Relaxed structures from a DFT study of interstitial Co in InSb (F-43m)

They can include metastable forms and reference structures, such as a clean host or a free molecule. Learned potentials proposed many of the starting structures, and made any amorphous part.

A periodic cell (CoIn27Sb27, charge +1, net moment 2 μB), relaxed in HSE06:
55
Lattice="9.7811 0 -9.7811 0 9.7811 -9.7811 9.7811 9.7811 0" pbc="T T T"
Sb 11.376 11.391 -17.94
Sb 14.612 14.695 -17.913
Sb 17.91 17.924 -17.947
In 12.999 9.782 -16.295
In 16.227 13.064 -16.284
In 19.512 16.296 -16.299
Sb 11.384 8.125 -14.679
Sb 8.127 11.372 -14.694
Sb 14.635 11.396 -14.672
Sb 11.376 14.633 -14.69
Sb 17.901 14.654 -14.674
Sb 14.66 17.913 -14.687
In 9.754 9.749 -13.056
In 13.004 6.513 -13.024
In 16.278 9.779 -13.047
In 13.01 13.024 -13.045
In 19.525 13.031 -13.036
In 16.26 16.267 -13.049
Sb 11.379 4.872 -11.413
Sb 8.126 8.107 -11.431
Sb 14.642 8.151 -11.427
Sb 11.379 11.384 -11.433
Sb 17.9 11.401 -11.416
Sb 14.634 14.647 -11.417
Sb 8.12 14.743 -11.426
Sb 11.404 17.941 -11.418
Sb 4.864 11.39 -11.347
Co 7.242 12.283 -10.527
In 9.746 6.487 -9.782
In 16.235 6.538 -9.759
In 13.02 9.775 -9.793
In 19.532 9.773 -9.799
In 16.269 13.026 -9.788
In 9.814 13.068 -9.817
In 12.996 16.268 -9.803
In 12.995 3.276 -9.746
In 6.459 9.601 -9.745
Sb 8.114 4.867 -8.156
Sb 11.374 8.143 -8.186
Sb 8.049 11.399 -8.154
Sb 14.641 11.398 -8.164
Sb 4.812 8.076 -8.104
Sb 11.376 14.666 -8.133
In 16.268 9.762 -6.55
In 9.741 3.233 -6.541
In 6.508 6.483 -6.503
In 12.971 6.54 -6.504
In 9.79 9.776 -6.542
In 13.021 13.022 -6.532
Sb 4.84 4.88 -4.884
Sb 8.118 8.165 -4.918
Sb 11.383 11.421 -4.893
In 6.526 3.27 -3.331
In 9.809 6.555 -3.326
In 13.034 9.768 -3.306

A periodic cell (CoIn27Sb27, net moment 1 μB), relaxed in HSE06 with forces of up to 0.12 eV/Å left:
55
Lattice="9.7811 0 -9.7811 0 9.7811 -9.7811 9.7811 9.7811 0" pbc="T T T"
Sb 11.411 11.418 -17.943
Sb 14.68 14.668 -17.94
Sb 17.951 17.92 -17.933
In 13.037 9.802 -16.297
In 16.307 13.052 -16.3
In 16.318 19.533 -16.343
Sb 11.42 8.164 -14.665
Sb 8.126 11.397 -14.675
Sb 14.684 11.422 -14.672
Sb 11.382 14.645 -14.707
Sb 17.96 14.661 -14.678
Sb 14.684 17.89 -14.672
In 6.585 6.522 -13.033
In 13.054 6.538 -13.034
In 9.793 9.809 -13.045
In 16.313 9.794 -13.035
In 13.042 13.036 -13.048
Co 12.983 16.335 -12.99
In 13.055 19.495 -13.046
Sb 11.423 4.901 -11.412
Sb 8.171 8.178 -11.401
Sb 14.681 8.167 -11.405
Sb 4.875 11.388 -11.421
Sb 11.416 11.428 -11.399
Sb 17.941 11.435 -11.42
Sb 8.138 14.659 -11.415
Sb 14.679 14.698 -11.418
Sb 11.393 17.914 -11.396
In 9.798 6.532 -9.78
In 6.52 9.791 -9.778
In 13.052 9.797 -9.773
In 19.52 9.796 -9.763
In 9.772 13.047 -9.781
In 16.301 13.022 -9.78
In 3.263 6.521 -9.743
Sb 8.134 4.921 -8.17
Sb 4.891 8.168 -8.143
Sb 11.418 8.165 -8.147
Sb 8.151 11.416 -8.147
Sb 14.677 11.418 -8.137
Sb 11.413 14.652 -8.143
In 9.717 3.222 -6.567
In 3.26 3.245 -6.504
In 0.024 6.526 -6.517
In 6.513 6.525 -6.514
In 13.029 6.499 -6.538
In 9.775 9.782 -6.521
Sb 4.884 4.894 -4.888
Sb 8.149 8.155 -4.889
Sb 11.428 11.374 -4.879
In 6.504 3.247 -3.265
In 0.034 3.254 -3.264
In 9.762 6.498 -3.274
In 3.264 3.258 -0.008
In 6.526 6.527 -0.002

A periodic cell (CoIn27Sb27, charge +3, net moment 4 μB), relaxed in HSE06:
55
Lattice="9.7811 0 -9.7811 0 9.7811 -9.7811 9.7811 9.7811 0" pbc="T T T"
Sb 11.373 11.384 -17.934
Sb 14.604 14.694 -17.899
Sb 17.912 17.921 -17.941
In 13.002 9.79 -16.299
In 16.212 13.077 -16.27
In 19.502 16.313 -16.284
Sb 11.393 8.125 -14.689
Sb 8.133 11.359 -14.701
Sb 14.637 11.383 -14.673
Sb 11.375 14.614 -14.686
Sb 17.906 14.642 -14.674
Sb 14.669 17.9 -14.691
In 9.757 9.748 -13.066
In 16.256 16.262 -13.052
In 12.992 6.531 -13.017
In 16.269 9.79 -13.036
In 13.017 13.025 -13.049
In 19.514 13.039 -13.026
Sb 8.144 8.085 -11.453
Sb 11.379 4.863 -11.42
Sb 14.642 8.141 -11.428
Sb 4.831 11.422 -11.383
Sb 11.39 11.364 -11.446
Sb 17.896 11.391 -11.414
Sb 14.636 14.634 -11.423
Sb 8.078 14.671 -11.375
Sb 11.383 17.924 -11.396
Co 7.196 12.318 -10.494
In 9.747 6.483 -9.783
In 6.503 9.63 -9.791
In 13.023 9.776 -9.792
In 19.521 9.791 -9.785
In 16.269 13.038 -9.792
In 9.905 13.058 -9.775
In 13.023 16.287 -9.811
In 12.974 3.297 -9.723
In 16.215 6.556 -9.731
Sb 8.117 4.855 -8.163
Sb 11.382 8.124 -8.197
Sb 14.645 11.389 -8.174
Sb 4.837 8.118 -8.136
Sb 8.09 11.42 -8.129
Sb 11.411 14.699 -8.107
In 16.261 9.771 -6.553
In 9.738 3.241 -6.542
In 6.517 6.508 -6.538
In 12.96 6.544 -6.488
In 9.821 9.728 -6.505
In 13.028 13.014 -6.538
Sb 4.817 4.917 -4.923
Sb 8.101 8.143 -4.897
Sb 11.382 11.424 -4.889
In 6.487 3.277 -3.417
In 9.811 6.534 -3.321
In 13.001 9.726 -3.327

A periodic cell (CoIn27Sb27, charge +3, net moment 2 μB), relaxed in HSE06:
55
Lattice="9.7811 0 -9.7811 0 9.7811 -9.7811 9.7811 9.7811 0" pbc="T T T"
Sb 11.372 11.387 -17.941
Sb 14.632 14.655 -17.93
Sb 17.905 17.913 -17.944
In 12.997 9.808 -16.295
In 16.256 13.066 -16.285
In 19.509 16.327 -16.284
Sb 11.373 8.147 -14.67
Sb 8.11 11.359 -14.694
Sb 14.643 11.387 -14.671
Sb 11.382 14.601 -14.686
Sb 17.903 14.653 -14.666
Sb 14.655 17.884 -14.69
In 12.988 6.545 -13.025
In 9.736 9.776 -13.039
In 16.275 9.788 -13.042
In 13.017 13.024 -13.04
In 19.522 13.042 -13.036
In 16.262 16.276 -13.043
Sb 11.368 4.875 -11.42
Sb 8.117 8.101 -11.424
Sb 14.648 8.132 -11.422
Sb 4.809 11.412 -11.422
Sb 11.389 11.36 -11.416
Sb 17.898 11.391 -11.416
Sb 8.108 14.645 -11.409
Sb 14.634 14.634 -11.414
Sb 11.375 17.907 -11.401
Co 7.19 12.307 -10.486
In 12.987 3.288 -9.771
In 9.738 6.497 -9.785
In 16.259 6.535 -9.774
In 6.487 9.702 -9.779
In 13.027 9.766 -9.786
In 19.526 9.789 -9.79
In 16.269 13.033 -9.791
In 9.879 13.065 -9.763
In 13.029 16.3 -9.806
Sb 8.11 4.854 -8.158
Sb 11.385 8.104 -8.179
Sb 14.641 11.383 -8.166
Sb 4.831 8.131 -8.129
Sb 8.126 11.402 -8.098
Sb 11.401 14.698 -8.107
In 9.735 3.243 -6.539
In 6.51 6.521 -6.546
In 12.995 6.517 -6.518
In 9.809 9.735 -6.516
In 16.262 9.765 -6.55
In 13.025 13.019 -6.541
Sb 4.809 4.918 -4.921
Sb 8.106 8.124 -4.89
Sb 11.377 11.407 -4.889
In 6.469 3.291 -3.401
In 9.812 6.538 -3.325
In 13.007 9.736 -3.319

A periodic cell (CoIn27Sb27, charge -1, net moment 2 μB), relaxed in HSE06 with forces of up to 0.24 eV/Å left:
55
Lattice="9.7811 0 -9.7811 0 9.7811 -9.7811 9.7811 9.7811 0" pbc="T T T"
Sb 14.782 14.691 -17.998
Sb 11.44 11.468 -17.942
Sb 17.958 17.989 -17.945
In 13.088 9.873 -16.292
In 13.337 16.142 -16.068
Sb 18.036 14.691 -14.781
Sb 11.45 8.199 -14.696
Sb 8.202 11.447 -14.656
Sb 14.672 11.578 -14.665
Sb 14.676 18.19 -14.699
Sb 11.421 14.631 -14.578
Co 14.247 14.271 -14.274
In 16.025 16.097 -13.411
In 9.799 3.326 -13.066
In 9.645 9.62 -13.059
In 16.306 9.879 -13.074
In 13.057 6.549 -13.049
In 12.758 12.825 -12.735
Sb 7.964 7.905 -11.576
Sb 11.419 4.938 -11.407
Sb 14.702 8.2 -11.443
Sb 4.94 11.452 -11.373
Sb 17.948 11.478 -11.428
Sb 14.58 14.64 -11.409
Sb 8.21 14.694 -11.435
Sb 11.44 18.013 -11.423
Sb 11.216 11.131 -11.233
In 6.564 9.683 -9.872
In 9.794 0.067 -9.791
In 13.076 3.326 -9.783
In 3.261 6.567 -9.802
In 9.766 6.598 -9.797
In 16.282 13.085 -9.809
In 13.052 9.64 -9.661
In 9.742 13.022 -9.738
Sb 8.164 4.909 -8.167
Sb 8.179 11.294 -8.189
Sb 14.651 11.447 -8.2
Sb 11.439 14.683 -8.203
Sb 4.894 8.187 -8.148
Sb 11.528 7.939 -8.009
In 6.566 0.139 -6.573
In 0.082 6.565 -6.586
In 9.864 9.706 -6.562
In 6.616 13.029 -6.593
In 3.265 3.287 -6.531
In 9.815 3.305 -6.514
In 6.541 6.546 -6.533
Sb 4.908 4.912 -4.9
Sb 8.154 8.191 -4.891
Sb 11.38 11.453 -4.929
In 6.544 3.286 -3.259
In 9.821 6.583 -3.258
In 3.25 0.159 -3.249
In 6.589 6.573 -0.062

A periodic cell (CoIn27Sb27, charge -3), relaxed in HSE06 with forces of up to 0.11 eV/Å left:
55
Lattice="9.7811 0 -9.7811 0 9.7811 -9.7811 9.7811 9.7811 0" pbc="T T T"
Sb 14.795 14.773 -18.19
Sb 11.478 11.511 -17.963
Sb 18.013 18.003 -18.003
In 15.878 13.606 -15.881
In 13.546 15.881 -15.908
Sb 18.187 14.76 -14.782
Sb 14.738 18.169 -14.757
Sb 11.49 8.254 -14.709
Sb 8.245 11.455 -14.685
Sb 14.551 11.584 -14.539
Sb 11.492 14.575 -14.483
Co 14.015 14.106 -14.021
In 15.883 15.877 -13.56
In 9.595 9.562 -13.05
In 6.556 13.047 -13.053
In 12.61 12.631 -12.62
Sb 7.874 7.841 -11.615
Sb 14.717 8.259 -11.497
Sb 17.975 11.509 -11.47
Sb 14.479 14.558 -11.486
Sb 8.255 14.673 -11.464
Sb 11.469 18.007 -11.455
Sb 11.424 4.975 -11.421
Sb 4.987 11.389 -11.39
Sb 11.072 11.025 -11.083
In 6.508 3.367 -9.874
In 3.312 6.552 -9.837
In 9.778 6.706 -9.799
In 6.743 9.728 -9.808
In 13.041 9.566 -9.611
In 9.601 12.972 -9.597
Sb 8.181 4.927 -8.187
Sb 4.927 8.203 -8.192
Sb 14.683 11.446 -8.25
Sb 11.463 14.663 -8.243
Sb 11.591 7.852 -7.902
Sb 7.924 11.487 -7.92
In 9.808 9.731 -6.747
In 6.612 0.146 -6.612
In 0.181 6.612 -6.63
In 13.06 13.035 -6.551
In 9.876 3.378 -6.51
In 6.547 6.558 -6.546
In 3.377 9.916 -6.538
Sb 11.395 11.379 -4.983
Sb 4.92 4.898 -4.921
Sb 8.197 8.205 -4.932
In 6.556 9.918 -3.372
In 3.307 0.119 -3.301
In 0.105 3.306 -3.326
In 3.295 6.558 -3.29
In 9.85 6.57 -3.307
In 6.645 6.628 -0.186
In 0.068 0.107 -0.056
In 3.329 3.314 -0.09

A periodic cell (CoIn27Sb27, charge -3), relaxed in HSE06 with forces of up to 0.13 eV/Å left:
55
Lattice="9.7811 0 -9.7811 0 9.7811 -9.7811 9.7811 9.7811 0" pbc="T T T"
Sb 14.79 14.786 -18.198
Sb 11.478 11.513 -17.96
Sb 18.006 17.999 -18.011
In 9.874 13.142 -16.28
In 15.926 13.586 -15.937
In 13.534 15.904 -15.941
Sb 18.191 14.768 -14.772
Sb 11.486 8.254 -14.704
Sb 8.237 11.445 -14.685
Sb 14.739 18.165 -14.746
Sb 14.62 11.517 -14.568
Sb 11.446 14.632 -14.485
Co 14.053 14.095 -14.045
In 15.913 15.9 -13.536
In 6.556 13.049 -13.054
In 9.596 9.569 -13.041
In 12.606 12.608 -12.683
Sb 7.89 7.858 -11.595
Sb 14.707 8.26 -11.487
Sb 17.98 11.505 -11.458
Sb 8.251 14.67 -11.461
Sb 11.454 18.01 -11.451
Sb 11.426 4.97 -11.42
Sb 4.982 11.387 -11.397
Sb 14.488 14.566 -11.428
Sb 11.071 11.036 -11.09
In 6.522 3.346 -9.848
In 3.283 6.569 -9.817
In 9.784 6.7 -9.798
In 6.738 9.742 -9.808
In 13.027 9.579 -9.614
In 9.599 12.967 -9.606
Sb 8.193 4.927 -8.175
Sb 4.932 8.204 -8.19
Sb 14.684 11.441 -8.24
Sb 11.457 14.662 -8.239
Sb 11.58 7.866 -7.909
Sb 7.925 11.49 -7.922
In 9.808 9.746 -6.747
In 6.609 0.127 -6.616
In 0.174 6.619 -6.637
In 13.064 13.044 -6.553
In 6.547 6.555 -6.547
In 3.356 9.901 -6.55
Sb 11.401 11.386 -4.983
Sb 4.921 4.903 -4.918
Sb 8.192 8.216 -4.944
In 3.298 0.11 -3.299
In 0.103 3.3 -3.321
In 3.295 6.559 -3.29
In 9.796 6.591 -3.294
In 6.576 9.879 -3.341
In 6.641 6.62 -0.202
In 3.332 3.309 -0.09
In 0.065 0.103 -0.045

A periodic cell (CoIn27Sb27, charge -2, net moment 1 μB), relaxed in HSE06 with forces of up to 0.22 eV/Å left:
55
Lattice="9.7811 0 -9.7811 0 9.7811 -9.7811 9.7811 9.7811 0" pbc="T T T"
Sb 14.715 14.648 -17.979
Sb 11.41 11.489 -17.922
Sb 17.946 17.939 -17.92
In 13.025 9.808 -16.332
In 16.332 19.536 -16.314
In 9.82 13.121 -16.242
Sb 11.408 8.171 -14.69
Sb 8.148 11.442 -14.695
Sb 14.674 11.426 -14.702
Sb 17.988 14.618 -14.706
Sb 14.732 17.859 -14.697
Sb 11.469 14.79 -14.629
In 13.046 6.542 -13.054
In 9.767 9.804 -13.062
In 13.038 13.032 -13.057
In 16.361 16.232 -13.065
In 16.298 9.825 -13.042
In 6.504 13.006 -13.037
In 13.044 19.348 -13.043
Co 12.947 16.47 -12.835
Sb 4.853 11.332 -11.467
Sb 11.428 4.89 -11.426
Sb 8.156 8.148 -11.444
Sb 14.677 8.178 -11.416
Sb 11.397 11.42 -11.42
Sb 17.925 11.465 -11.407
Sb 8.131 14.649 -11.406
Sb 14.663 14.698 -11.435
Sb 11.325 17.961 -11.293
In 6.499 3.283 -9.769
In 9.793 6.537 -9.797
In 6.505 9.748 -9.808
In 13.046 9.816 -9.788
In 3.29 13.015 -9.82
In 9.761 13.02 -9.779
In 13.01 16.269 -9.767
In 9.695 0.087 -9.693
Sb 4.862 8.148 -8.164
Sb 11.432 8.17 -8.167
Sb 8.143 11.364 -8.175
Sb 8.158 4.941 -8.145
Sb 14.692 11.412 -8.13
Sb 11.411 14.617 -8.136
In 13.079 6.51 -6.588
In 6.543 13.019 -6.552
In 6.503 6.535 -6.517
In 9.774 9.763 -6.53
In 13.03 12.981 -6.495
In 9.804 16.28 -6.539
Sb 4.88 4.879 -4.89
Sb 8.136 8.169 -4.875
Sb 11.453 11.308 -4.855
In 9.828 12.995 -3.28
In 9.751 6.554 -3.213
In 6.54 6.541 -0.015

A periodic cell (CoIn27Sb27, net moment 1 μB), relaxed in HSE06 with forces of up to 0.14 eV/Å left:
55
Lattice="9.7811 0 -9.7811 0 9.7811 -9.7811 9.7811 9.7811 0" pbc="T T T"
Sb 11.37 11.399 -17.936
Sb 14.613 14.688 -17.913
Sb 17.906 17.925 -17.945
In 13.012 9.78 -16.314
In 16.238 13.057 -16.284
Sb 11.395 8.116 -14.697
Sb 8.135 11.387 -14.686
Sb 14.634 11.396 -14.673
Sb 11.376 14.654 -14.68
Sb 17.904 14.659 -14.674
Sb 14.661 17.931 -14.676
In 9.769 9.746 -13.069
In 13.02 6.501 -13.04
In 13.012 13.027 -13.05
In 16.27 16.279 -13.047
Sb 11.372 4.882 -11.42
Sb 8.133 8.118 -11.434
Sb 14.643 8.146 -11.427
Sb 11.388 11.387 -11.44
Sb 17.901 11.4 -11.419
Sb 8.097 14.699 -11.395
Sb 14.636 14.657 -11.418
Sb 11.392 17.931 -11.426
Sb 4.853 11.436 -11.349
Co 7.218 12.206 -10.504
In 12.982 3.28 -9.756
In 9.743 6.498 -9.786
In 16.243 6.527 -9.765
In 6.485 9.67 -9.777
In 13.02 9.777 -9.801
In 9.761 13.006 -9.814
In 16.269 13.029 -9.788
In 12.991 16.277 -9.796
Sb 8.114 4.876 -8.155
Sb 11.374 8.15 -8.181
Sb 14.636 11.404 -8.158
Sb 11.358 14.641 -8.176
Sb 4.843 8.112 -8.146
Sb 8.055 11.423 -8.14
In 9.758 9.785 -6.554
In 9.745 3.245 -6.53
In 6.496 6.501 -6.51
In 12.985 6.547 -6.504
In 16.28 9.778 -6.54
In 13.009 13.041 -6.526
In 9.741 16.28 -6.539
Sb 4.873 4.866 -4.879
Sb 8.126 8.15 -4.908
Sb 11.39 11.399 -4.9
In 3.27 0.007 -3.263
In 6.515 3.235 -3.28
In 9.761 6.512 -3.278
In 6.497 9.77 -3.273
In 9.754 13.023 -3.269
In 9.755 9.768 -0.015

A periodic cell (CoIn27Sb27, charge +3, net moment 2 μB), relaxed in HSE06:
55
Lattice="9.7811 0 -9.7811 0 9.7811 -9.7811 9.7811 9.7811 0" pbc="T T T"
Sb 11.467 11.441 -17.908
Sb 14.706 14.648 -17.946
Sb 17.94 17.931 -17.943
Sb 11.419 8.122 -14.685
Sb 14.697 11.368 -14.697
Sb 17.938 14.643 -14.711
Sb 14.712 17.954 -14.715
Sb 8.195 11.44 -14.638
Sb 11.472 14.685 -14.636
In 6.576 6.537 -13.086
In 9.798 9.758 -13.056
In 13.056 12.953 -13.05
Co 13.086 16.499 -13.002
Sb 17.917 11.434 -11.46
Sb 14.651 14.669 -11.454
Sb 11.425 4.883 -11.429
Sb 8.156 8.139 -11.419
Sb 14.683 8.125 -11.425
Sb 4.913 11.402 -11.411
Sb 11.41 11.368 -11.409
Sb 8.161 14.649 -11.402
Sb 11.384 17.958 -11.397
In 6.556 3.295 -9.766
In 3.235 6.54 -9.753
In 9.809 6.537 -9.808
In 6.533 9.781 -9.792
In 13.062 9.761 -9.798
In 9.787 13.022 -9.797
In 9.733 0.153 -9.718
Sb 8.169 4.929 -8.155
Sb 4.902 8.14 -8.17
Sb 11.42 8.143 -8.161
Sb 8.16 11.386 -8.166
Sb 14.643 11.434 -8.188
Sb 11.392 14.647 -8.17
In 6.599 0.151 -6.587
In 13.085 6.54 -6.58
In 3.26 3.293 -6.524
In 9.791 3.306 -6.533
In 0.005 6.535 -6.536
In 6.514 6.538 -6.518
In 3.268 9.757 -6.525
In 9.788 9.781 -6.539
In 6.53 13.021 -6.538
Sb 4.895 4.884 -4.901
Sb 8.164 8.143 -4.909
Sb 11.403 11.405 -4.922
In 3.268 0.076 -3.278
In 0.021 3.29 -3.281
In 6.517 3.29 -3.264
In 3.271 6.524 -3.273
In 6.53 9.762 -3.265
In 9.745 6.539 -3.245
In 3.28 3.29 -0.026
In 6.535 6.537 -0.011

A periodic cell (CoIn27Sb27, charge +2, net moment 3 μB), relaxed in DD-RSH-CAM with forces of up to 0.10 eV/Å left:
55
Lattice="9.7811 0 -9.7811 0 9.7811 -9.7811 9.7811 9.7811 0" pbc="T T T"
In 9.79 9.8 -19.541
Sb 17.962 17.869 -17.977
Sb 11.427 11.391 -17.91
Sb 14.677 14.653 -17.923
In 9.786 6.529 -16.258
In 6.688 9.739 -16.331
In 9.806 13.006 -16.28
In 16.284 13.022 -16.285
Sb 11.426 8.139 -14.653
Sb 14.667 11.398 -14.665
Sb 11.415 14.654 -14.66
Sb 17.919 14.662 -14.676
Sb 14.67 17.858 -14.666
Sb 8.173 11.406 -14.631
In 13.053 6.521 -13.028
In 9.808 9.759 -13.026
In 16.293 9.782 -13.042
In 6.544 13.038 -13.015
In 13.046 13.021 -13.048
In 9.747 3.343 -12.945
In 6.6 6.485 -12.938
In 3.22 9.744 -12.862
Sb 11.462 4.89 -11.372
Sb 8.181 8.169 -11.367
Sb 14.677 8.154 -11.408
Sb 4.926 11.408 -11.382
Sb 11.413 11.414 -11.411
Sb 17.926 11.395 -11.4
Sb 8.157 14.683 -11.402
Sb 14.647 14.658 -11.403
Sb 11.357 17.873 -11.371
In 6.596 3.338 -9.794
In 3.287 6.532 -9.759
In 9.774 6.477 -9.774
In 16.267 6.497 -9.79
In 13.004 9.742 -9.809
In 3.274 13.007 -9.75
In 9.754 13.002 -9.8
In 6.524 9.76 -9.739
Sb 11.402 8.136 -8.151
Sb 14.664 11.402 -8.188
Sb 11.336 14.709 -8.212
Sb 8.177 4.887 -8.087
Sb 4.898 8.14 -8.122
Sb 8.14 11.418 -8.138
In 3.215 3.445 -6.558
In 13.005 6.471 -6.553
In 9.745 9.745 -6.551
In 6.523 6.521 -6.496
In 3.267 9.762 -6.502
Co 13.724 10.468 -5.803
Sb 4.915 4.888 -4.854
Sb 8.146 8.156 -4.878
Sb 11.352 11.412 -4.886
In 9.769 6.501 -3.291

A periodic cell (CoIn27Sb27, charge +1, net moment 2 μB), relaxed in DD-RSH-CAM:
55
Lattice="9.7811 0 -9.7811 0 9.7811 -9.7811 9.7811 9.7811 0" pbc="T T T"
Sb 11.376 11.392 -17.936
Sb 14.642 14.667 -17.943
Sb 17.909 17.928 -17.945
In 12.985 9.782 -16.281
In 16.244 13.044 -16.29
In 19.505 16.308 -16.286
Sb 11.362 8.142 -14.659
Sb 8.12 11.389 -14.688
Sb 14.634 11.396 -14.672
Sb 11.393 14.635 -14.703
Sb 17.897 14.654 -14.674
Sb 14.664 17.902 -14.697
In 12.992 6.525 -13.02
In 9.736 9.767 -13.038
In 16.273 9.783 -13.045
In 13.01 13.022 -13.046
In 19.522 13.037 -13.035
In 16.264 16.27 -13.045
Sb 11.379 4.872 -11.412
Sb 8.115 8.114 -11.418
Sb 14.641 8.152 -11.426
Sb 4.84 11.371 -11.381
Sb 11.377 11.395 -11.424
Sb 17.9 11.403 -11.417
Sb 14.637 14.644 -11.421
Sb 8.144 14.761 -11.448
Sb 11.4 17.943 -11.414
Co 7.226 12.3 -10.515
In 12.997 3.257 -9.763
In 9.743 6.489 -9.785
In 16.255 6.538 -9.776
In 13.016 9.775 -9.797
In 19.529 9.779 -9.792
In 16.268 13.025 -9.788
In 9.826 13.082 -9.788
In 12.998 16.263 -9.81
In 6.434 9.597 -9.723
Sb 8.117 4.864 -8.159
Sb 11.389 8.128 -8.187
Sb 14.643 11.393 -8.165
Sb 4.793 8.069 -8.088
Sb 8.082 11.375 -8.131
Sb 11.383 14.685 -8.115
In 9.743 3.236 -6.536
In 6.515 6.481 -6.509
In 13.002 6.516 -6.53
In 9.809 9.75 -6.53
In 16.273 9.768 -6.543
In 13.023 13.013 -6.537
Sb 4.82 4.9 -4.897
Sb 8.115 8.165 -4.914
Sb 11.381 11.423 -4.892
In 6.495 3.292 -3.345
In 9.825 6.561 -3.341
In 13.02 9.745 -3.323

A periodic cell (CoIn27Sb27, net moment 1 μB), relaxed in DD-RSH-CAM with forces of up to 0.24 eV/Å left:
55
Lattice="9.7811 0 -9.7811 0 9.7811 -9.7811 9.7811 9.7811 0" pbc="T T T"
Sb 14.671 14.671 -17.951
Sb 11.414 11.409 -17.947
Sb 17.956 17.916 -17.947
In 9.792 6.53 -16.288
In 13.039 9.797 -16.3
In 16.293 13.063 -16.3
Sb 11.418 8.165 -14.665
Sb 8.135 11.404 -14.68
Sb 14.679 11.422 -14.675
Sb 11.398 14.653 -14.692
Sb 17.95 14.662 -14.672
Sb 14.706 17.89 -14.701
In 13.06 19.492 -13.069
In 6.573 6.52 -13.021
In 13.047 6.53 -13.036
In 9.79 9.806 -13.045
In 16.305 9.8 -13.038
In 6.507 13.022 -13.042
In 13.042 13.031 -13.039
Co 13.02 16.345 -12.984
Sb 11.416 4.899 -11.41
Sb 8.165 8.179 -11.4
Sb 14.67 8.172 -11.412
Sb 4.869 11.381 -11.43
Sb 11.401 11.434 -11.395
Sb 17.944 11.422 -11.416
Sb 8.129 14.663 -11.412
Sb 14.689 14.674 -11.4
Sb 11.421 17.889 -11.413
In 6.544 3.237 -9.76
In 9.793 6.534 -9.78
In 16.295 6.533 -9.79
In 6.511 9.791 -9.777
In 13.045 9.804 -9.78
In 19.545 9.78 -9.783
In 9.759 13.054 -9.77
In 3.264 6.499 -9.736
Sb 8.145 4.923 -8.154
Sb 11.408 8.178 -8.151
Sb 4.889 8.159 -8.143
Sb 8.133 11.423 -8.143
Sb 14.681 11.417 -8.14
Sb 11.405 14.651 -8.128
In 9.743 3.231 -6.559
In 13.021 6.508 -6.553
In 16.337 9.769 -6.573
In 3.266 3.244 -6.5
In 6.514 6.53 -6.508
In 9.767 9.796 -6.523
Sb 4.889 4.892 -4.884
Sb 8.149 8.164 -4.887
Sb 11.422 11.381 -4.877
In 0.022 3.256 -3.259
In 9.751 6.5 -3.273
In 3.261 3.251 -0.013

A periodic cell (CoIn27Sb27, charge -3), relaxed in DD-RSH-CAM:
55
Lattice="9.7811 0 -9.7811 0 9.7811 -9.7811 9.7811 9.7811 0" pbc="T T T"
Sb 14.841 14.772 -18.344
Sb 11.477 11.506 -17.951
Sb 17.985 17.969 -18.025
In 13.114 9.893 -16.283
In 9.848 13.099 -16.262
In 13.475 15.967 -16.194
In 15.941 13.62 -16.041
Sb 18.181 14.729 -14.751
Sb 11.437 8.236 -14.703
Sb 8.206 11.406 -14.696
Sb 14.748 18.041 -14.707
Sb 14.601 11.589 -14.586
Sb 11.44 14.681 -14.559
Co 14.181 14.391 -14.114
In 16.157 16.037 -13.292
In 16.298 9.899 -13.133
In 6.527 13.008 -13.071
In 9.627 9.618 -13.023
In 12.649 12.772 -12.764
Sb 7.969 7.939 -11.473
Sb 14.682 8.271 -11.493
Sb 8.26 14.607 -11.496
Sb 11.419 4.946 -11.43
Sb 4.938 11.335 -11.438
Sb 17.972 11.465 -11.447
Sb 14.541 14.578 -11.361
Sb 11.415 17.965 -11.439
Sb 11.168 11.115 -11.145
In 3.25 6.548 -9.793
In 9.81 6.609 -9.754
In 6.661 9.788 -9.754
In 16.305 13.051 -9.807
In 13.034 9.609 -9.618
In 9.626 12.956 -9.618
Sb 8.175 4.896 -8.154
Sb 4.895 8.204 -8.168
Sb 14.687 11.411 -8.176
Sb 11.451 14.634 -8.207
Sb 11.556 7.915 -7.916
Sb 7.932 11.524 -7.907
In 9.788 9.77 -6.689
In 6.578 0.034 -6.584
In 0.129 6.588 -6.644
In 3.282 3.254 -6.522
In 6.537 6.561 -6.546
Sb 4.917 4.909 -4.904
Sb 8.165 8.228 -4.927
Sb 11.423 11.361 -4.95
In 0.09 3.253 -3.309
In 3.27 6.566 -3.296
In 9.758 6.562 -3.309
In 13.057 9.776 -3.315
In 6.684 6.63 -0.31
In 3.321 3.265 -0.123
In 0.063 0.083 -0.022

A periodic cell (CoIn27Sb27, charge -3, net moment 2 μB), relaxed in DD-RSH-CAM with forces of up to 0.13 eV/Å left:
55
Lattice="9.7811 0 -9.7811 0 9.7811 -9.7811 9.7811 9.7811 0" pbc="T T T"
Sb 14.794 14.732 -18.41
Sb 11.434 11.477 -17.966
Sb 17.944 17.969 -18.008
In 9.811 13.059 -16.258
In 15.965 13.396 -16.249
In 13.531 15.885 -16.187
Sb 11.384 8.185 -14.692
Sb 8.18 11.386 -14.672
Sb 14.605 11.455 -14.694
Sb 17.895 14.776 -14.673
Sb 14.734 17.981 -14.651
Sb 11.453 14.654 -14.613
Co 14.479 14.45 -14.192
In 9.748 9.746 -12.997
In 6.573 6.622 -12.938
In 12.782 12.784 -12.917
Sb 11.362 4.941 -11.462
Sb 14.649 8.267 -11.513
Sb 4.906 11.335 -11.452
Sb 17.949 11.446 -11.47
Sb 8.22 14.629 -11.487
Sb 11.386 17.958 -11.469
Sb 14.623 14.637 -11.446
Sb 8.206 8.18 -11.238
Sb 11.292 11.253 -11.148
In 16.308 13.051 -9.83
In 13 16.303 -9.85
In 6.576 9.877 -9.668
In 9.646 12.997 -9.655
In 9.912 6.569 -9.636
In 13.034 9.618 -9.628
Sb 8.176 4.879 -8.152
Sb 4.881 8.143 -8.188
Sb 14.689 11.418 -8.172
Sb 11.407 14.684 -8.173
Sb 8.039 11.53 -7.894
Sb 11.663 7.923 -7.843
In 9.816 9.714 -6.651
In 3.242 9.782 -6.569
In 13.032 13.036 -6.55
In 9.764 16.322 -6.571
In 6.536 0.012 -6.548
In 6.527 6.527 -6.544
Sb 4.896 4.889 -4.909
Sb 8.17 8.177 -4.927
Sb 11.378 11.411 -4.947
In 6.521 9.848 -3.369
In 9.752 13.087 -3.36
In 6.51 3.229 -3.283
In 3.253 6.539 -3.301
In 9.771 6.499 -3.326
In 13.017 9.791 -3.341
In 6.643 6.652 -0.302
In 3.238 3.239 -0.169
In 0.023 0.057 -0.04
